Within HSE06+D3, Ga2TeSe in P-3m1 (P-3m1 configuration, 17% heteroatomic pairs) is found to have a computed band gap of 0.99 eV. Experimentally, GaTe0.5Se0.5 (alloy, monoclinic, C2/m) has a band gap of 1.8 eV (nanostructure, photoluminescence).
C2Cl4N3P in Cmcm (at 2 GPa) was studied in r²SCAN+rVV10, where its volume equals 17.1 Å³/atom.
Within r²SCAN+rVV10, C14H24N2NiO15P4 in C2/c (pressurized to 1.5 GPa) is found to have a lowest optical phonon at the zone centre (negative if imaginary) of 50.66 cm⁻¹.
Sr2SnO4 (strontium orthostannate) in P21/c was studied in DFT-HSE06, where its mean distance from the Sn site to its 4 nearest neighbours equals 1.956 Å.
ZnB2GeN4 in I-42m was studied in M11, where its computed band gap equals 9.48 eV.
CaMnF6 in Fm-3m was studied in DFT-PBEsol, where its net magnetic moment equals 0.38 μB/atom.
KNiGaF6 in P312 was studied in LAK, where its net magnetic moment equals 0.22 μB/atom.
Within DFT-r2SCAN, TiVNi2Si4 in I4/mmm is found to have a volume of 12.1 Å³/atom.